At the rVV10 level, monoclinic W2VS3Se3 (Cm) shows an average volume per atom of 20 Å3/atom.

According to r2SCAN+rVV10, BaAl (I4/mmm) has an average volume per atom of 34 Å3/atom.

According to DFT-r2SCAN, Mg2Au4SeS7 (P1) has an average volume per atom of 20 Å3/atom.

At the DFT-r2SCAN level, A15 V3Ir (-1.5% uniaxial strain along [001]) shows an average volume per atom of 13 Å3/atom. Measurements on unstrained V3Ir (Pm-3n) find a volume of 13.70 Å³/atom (diffraction).